Computed values

| compound | space group | case | functional | result | lab value |
|---|---|---|---|---|---|
| monoclinic Pb3Si4Ge7 | Cm, #8 | - | DFT (PBE) | DOS within ~0.4 eV of EF 0.121 states/eV per atom | - |
| hexagonal Be2Mn | P63/mmc, #194 | - | TPSS | DOS within ~0.4 eV of EF 0.650 states/eV per atom | - |
| hexagonal Co6MoSi6 | P6/mmm, #191 | - | r²SCAN+rVV10 | DOS within ~0.4 eV of EF 0.520 states/eV per atom | - |
| orthorhombic In4Ga4Se6TeS | Amm2, #38 | - | DFT (PBEsol) | DOS within ~0.4 eV of EF 0.058 states/eV per atom | - |
| monoclinic WMo6C7 | Cm, #8 | (100) biaxial strain, ε = -2% | revPBE | DOS within ~0.4 eV of EF 0.213 states/eV per atom | - |
| rhombohedral Lu2Zn17 | R-3m, #166 | (0001) biaxial strain, ε = +0.8% | DFT (PBEsol) | DOS within ~0.4 eV of EF 0.229 states/eV per atom; E_strain 1.242 meV/atom; mean in-plane normal stress in the tension-positive convention 1.647 GPa | - |
| tetragonal LaB12Pb | P4/mmm, #123 | under biaxial strain of +2% in the (001) plane, other dimensions fixed | DFT (PBE) | DOS within ~0.4 eV of EF 0.089 states/eV per atom | - |
| tetragonal Ti8N5 | P-4m2, #115 | under biaxial strain of +1.5% in the (100) plane, other dimensions fixed | DFT (PBEsol) | DOS within ~0.4 eV of EF 0.563 states/eV per atom; E_strain 7.213 meV/atom; mean in-plane normal stress in the tension-positive convention 6.833 GPa | - |
| monoclinic Al2B4N5P | Cm, #8 | 1 GPa | DFT-LDA | DOS within ~0.4 eV of EF 0.088 states/eV per atom | - |
| Zr2SiGeTe8 | Pmmm | - | DFT (PBEsol) | DOS within ~0.4 eV of EF 0.615 states/eV per atom | - |
| hexagonal TaCr5N6 | P-6m2, #187 | 3 GPa | SCAN | DOS within ~0.4 eV of EF 0.658 states/eV per atom | - |
| tetragonal Mg7MnAs4 | P-42m, #111 | 3 GPa | DFT (PBE) | DOS within ~0.4 eV of EF 0.492 states/eV per atom; spin polarisation near the Fermi level -35.13 %; largest on-site spin moment 3.075 μB | - |
| hexagonal TaNbC2 | P-6, #174 | - | DFT (PBE) | DOS within ~0.4 eV of EF 0.517 states/eV per atom | - |
| orthorhombic Al3B3N5As | Amm2, #38 | - | DFT-LDA | DOS within ~0.4 eV of EF 0.125 states/eV per atom | - |
| tetragonal Cu4GaNbO8 | I-4m2, #119 | - | DFT (PBEsol) | DOS within ~0.4 eV of EF 0.260 states/eV per atom; spin polarisation near the Fermi level -16.55 %; largest on-site spin moment 0.563 μB | - |
| bcc tin | Im-3m, #229 | 0.5 GPa | MS2 | DOS within ~0.4 eV of EF 0.548 states/eV per atom | - |
| tetragonal Co2Pt3Si10 | I4/mmm, #139 | (001) biaxial strain, ε = +2.4% | DFT (PBEsol) | DOS within ~0.4 eV of EF 0.191 states/eV per atom; E_strain 7.637 meV/atom; mean in-plane normal stress in the tension-positive convention 3.386 GPa | - |
| trigonal Hf3W3Al2C4 | P3m1, #156 | - | optB86b-vdW | DOS within ~0.4 eV of EF 0.411 states/eV per atom | - |
| hexagonal WMo7N8 | P-6m2, #187 | ε_[0001] = +1%, uniaxial | DFT (PBEsol) | DOS within ~0.4 eV of EF 0.399 states/eV per atom; E_strain 2.185 meV/atom; tension-positive uniaxial stress 7.041 GPa | - |
| monoclinic Nb4Co7Cu | P2/m, #10 | ε_[001] = +1.5%, uniaxial | DFT (PBE) | DOS within ~0.4 eV of EF 1.534 states/eV per atom; E_strain 2.040 meV/atom; tension-positive uniaxial stress 3.324 GPa | - |
| L12 Fe3Ga | - | nonmagnetic calculation | DFT (PBEsol) | DOS within ~0.4 eV of EF 2.287 states/eV per atom; energy relative to the ferromagnetically initialized state 410.7 meV per Fe atom | - |
| Ga2NAs | F-43m | - | DFT (PBEsol) | DOS within ~0.4 eV of EF 0.221 states/eV per atom | - |
| monoclinic MgHg2CoO4 | Cm, #8 | - | DFT (PBEsol) | DOS within ~0.4 eV of EF 0.432 states/eV per atom; largest on-site spin moment 2.235 μB | - |
| orthorhombic MnWO4 (manganese tungstate) | Cmmm, #65 | ferromagnetically ordered | r2SCAN meta-GGA | DOS within ~0.4 eV of EF 0.242 states/eV per atom; spin polarisation near the Fermi level 55.61 %; largest on-site spin moment 3.587 μB | MnWO4 (P2/c): ordered moment = 4.6 μB (for Mn, at a low temperature, by neutron powder diffraction, on a polycrystal) |